Computed values

With PBE+D3, we obtain for orthorhombic Zn2MgSe3 (space group Immm, #71) a volume of 19.6 Å³/atom. With r²SCAN, we obtain for LaCo2B2 (space group I4/mmm) a volume of 13.2 Å³/atom. Calculations on cubic BiRb3 (space group Fm-3m, #225) with GGA-PBEsol yield a volume of 44.2 Å³/atom. With PBE+D3(BJ), we obtain for tetragonal bismuth(III) oxybromide (+1.6% biaxial strain in the (001) plane) a volume of 21.0 Å³/atom. In experiments on unstrained BiOBr (P4/nmm), the volume is 20.64 Å³/atom (diffraction). With SevenNet-0 (machine-learned potential), we obtain for HfAgGa2 (space group P4/mmm) (+1.5% biaxial strain in the (001) plane) a volume of 18.0 Å³/atom. Calculations on BeSiP2 (space group P-6m2) with optB88-vdW yield a volume of 17.1 Å³/atom. Calculations on B1 aluminium arsenide (-1.5% biaxial strain in the (001) plane) with LAK yield a volume of 18.0 Å³/atom. Experimentally, unstrained AlAs (F-43m) has a volume of 22.67 Å³/atom (diffraction). With PBE+D3(BJ), we obtain for Ti3Se2Te4 (space group P3m1) (+1.5% uniaxial strain along [11-20]) a volume of 23.8 Å³/atom. With GGA-PBE, we obtain for thiospinel Ni2CoS4 (space group Fd-3m, #227) (-2% biaxial strain in the (100) plane) a volume of 14.5 Å³/atom. Calculations on monoclinic SnZn2GeO6 (space group C2/m, #12) with r²SCAN yield a volume of 11.4 Å³/atom. Calculations on orthorhombic CdCaAsI (space group Pmm2, #25) with PET-MAD-S 1.6 (machine-learned potential) yield a volume of 38.2 Å³/atom. Calculations on monoclinic Al2PAs (space group Cm, #8) with GFN1-xTB (tight binding) yield a volume of 21.4 Å³/atom.